Computed values

sodium cobalt oxide (Na$_4$Co$_2$O$_5$) [P2$_1$/c] by PBE+U -> unit-cell parameter a 5.922 Å, unit-cell edge length b 5.766 Å, c-axis length 9.011 Å, angle β between the conventional lattice vectors a and c 106.8 °
TiGeO$_4$ [Cmmm], lattice fixed to that of SiGeO$_4$ by HSEsol -> computed lowest direct band-gap energy E$_{dir}$ 3.171 eV
Cu7Co [Pmmm] by PET-OMat-S (machine-learned potential) -> lowest zone-centre optic mode frequency (negative when imaginary) 59.19 cm^-1
rock salt chromium nitride [Fm-3m] by DFT (PBE) (remark: not the ground state) -> V/N 8.9 Å^3/atom [experimental value: volume 8.92 Å³/atom (diffraction)]
Sn$_2$Pb$_2$S$_2$TeSe [Pmm2], +3% (001) biaxial strain by DFT (PBE) (remark: doubtful: the gap is so narrow that the bands may be crossed or inverted) -> computed band gap 0.06 eV
MnCl2, sheet, on the lattice of CoCl2 by DFT (r2SCAN) -> E$_{vac}$ − E$_{CBM}$ 4.09 eV
lanthanum bismuth iron oxide (LaBi$_2$FeO$_6$) [R3] by PET-OMat-S (machine-learned potential) -> C$_{11}$ 137.2 GPa, C$_{12}$ 114.7 GPa, C$_{13}$ 50.44 GPa, C$_{33}$ 99.20 GPa, C$_{44}$ 23.97 GPa
cobalt indium aluminum boride (Co$_4$InAlB$_4$) [Cmmm] by DFT (PBEsol) -> formation energy per atom -0.26 eV per atom
L12 FePd$_3$ by DFT (PBEsol) -> Debye temperature from elastic constants 368.3 K
Nb$_6$CoCu intermetallic [Pm-3], lattice fixed to that of Mo$_6$CoCu by DFT (PBEsol) -> mean nearest-neighbour distance 2.465 Å, average nearest-neighbor distance at the 14-coordinate Nb site 2.814 Å
rock salt lithium bromide by hybrid DFT (HSE06) -> computed lowest direct band-gap energy E$_{dir}$ 6.121 eV [experimental value: band gap 7.6 eV (NaCl structure)]
tantalum sulfide (Ta$_3$S$_4$) [C2/m], uniaxial strain ε = -1% along [100] by DFT (r2SCAN) -> electronic density of states near the Fermi level (within about 0.2 eV) 0.409 states/eV per atom
niobium molybdenum nitride (NbMoN$_2$) [P6$_3$/mmc], -3% (0001) biaxial strain by PET-OMAD-S (machine-learned potential) -> ΔE vs. the undeformed cell 40.04 meV atom⁻¹, average in-plane normal stress (+ tensile, − compressive) -22.63 GPa
strontium silver gold antimonide (SrAg$_3$AuSb$_2$) [R3m] by DFT (PBEsol) -> V/N 22.4 Å^3/atom
HgSO$_4$ (mercuric sulfate) [F-43m] by PBE+D3(BJ) (remark: without LO-TO splitting) -> highest Γ-point phonon frequency 1066 cm^-1
MoS$_2$ (molybdenum disulfide), freestanding sheet, in-plane ε$_{xx}$ = ε$_{yy}$ = -1.2% by DFT (PBE) -> ionization energy 5.93 eV
Sn$_2$GeSiO$_8$ [Cmmm], +4.5% (001) biaxial strain by DFT (PBE) -> ΔE vs. the undeformed cell 37.88 meV atom⁻¹, average in-plane normal stress (+ tensile, − compressive) 11.21 GPa
Ga2Al3P3As2 [R3m], -1.5% biaxial strain in the (0001) plane by PBEsol+D3 -> directionally averaged hole effective mass (harmonic mean) 0.241 m_e
ruthenium iridium nickel silicide (Ru$_2$IrNiSi$_8$) [P2/m], -1% (001) biaxial strain by DFT (r2SCAN) -> longest Si–neighbour distance in the first coordination sphere 3.008 Å, strain component in the direction normal to (001) 1.686 %
Cd2SeTe [P3m1] by DFT (LDA) -> V/N 29.7 Å^3/atom
NbMo intermetallic [Pm-3m] by DFT (PBE) -> bulk modulus 215 GPa
Mo$_2$SSe$_3$, freestanding sheet by HSE06@PBE (remark: doubtful) -> ionization energy 5.38 eV
ScAl5N6 [R3], +3% biaxial strain in the (11-20) plane by DFT (LDA) -> unit-cell parameter a 5.595 Å, c-axis length 15.23 Å, calculated density 3.274 g/cm3, mean nearest-neighbour distance 1.908 Å, minimum first-shell distance around N 1.872 Å, longest N–neighbour distance in the first coordination sphere 2.081 Å
Ga2AlBN4 [P3m1], at 4 GPa by DFT (PBEsol) -> unit-cell parameter a 3.000 Å, c-axis length 9.862 Å, calculated density 5.038 g/cm3, mean nearest-neighbour distance 1.770 Å, minimum first-shell distance around Al 1.854 Å, longest Al–neighbour distance in the first coordination sphere 1.855 Å
tin magnesium selenide (SnMgSe$_2$) [P4mm] by rev-vdW-DF2 -> computed lowest direct band-gap energy E$_{dir}$ 0.462 eV
lead indium vanadium oxide (Pb$_2$InVO$_6$) [Pmm2], +2% (001) biaxial strain by rev-vdW-DF2 -> unit-cell parameter a 3.861 Å, unit-cell edge length b 7.764 Å, c-axis length 4.930 Å, calculated density 7.597 g/cm3, mean nearest-neighbour distance 1.987 Å, minimum first-shell distance around O 1.652 Å
Fe$_4$Ni intermetallic [Fmmm] by EAM (force field) -> bulk modulus 181 GPa [experimental value: Fe0.8Ni0.2 (alloy, ε (hcp), P63/mmc): bulk modulus 171.8 GPa (high-pressure phase, extrapolated to zero pressure, diamond-anvil XRD)]
SnSb$_2$Se$_2$Te$_2$ [R-3m], -1.6% (0001) biaxial strain by DFT (LDA) -> V/N 27.1 Å^3/atom
titanium tungsten aluminum carbide (TiW$_3$Al$_2$C$_2$) [P-6m2] by DFT (PBEsol) -> formation energy per atom -0.26 eV per atom
RuTiSrBaO$_6$ [P4mm], -1.5% (110) biaxial strain by DFT (PBE) (remark: doubtful) -> net spin moment 0.04 μ_B/atom
In5BN4P2 [P3m1], +2% biaxial strain in the (0001) plane by DFT (PBEsol) -> strain component in the direction normal to (0001) -1.104 %
ThGa2 [P6/mmm], +0.75% biaxial strain in the (0001) plane by DFT (PBEsol) -> computed band gap 0.00 eV [experimental value: unstrained ThGa2 (Cc type, tetragonal, I41/amd): band gap 0 eV (a metal, no gap)]